Simulation summary

| Formula | Symmetry | Method | G_VRH [GPa] | Young's modulus (Voigt–Reuss–Hill average) [GPa] | Elastic stiffness coefficient c11 [GPa] | Elastic stiffness coefficient c12 [GPa] | Elastic stiffness coefficient c13 [GPa] | lab value |
|---|---|---|---|---|---|---|---|---|
| alpha-quartz SiO2 | No. 154 | PBEsol | 34.80 | 80.66 | 70.37 | 18.40 | 17.52 | shear modulus = 44.3 GPa (295 K, Voigt-Reuss-Hill average of measured elastic constants), Young's modulus = 76 GPa (quartz, single crystal, whisker, along whisker axis), C11 = 86.74 GPa (quartz, single crystal, 298 K), C12 = 7 GPa (α quartz, single crystal), C13 = 12 GPa (α-quartz, single crystal, 293 K, ultrasonic) |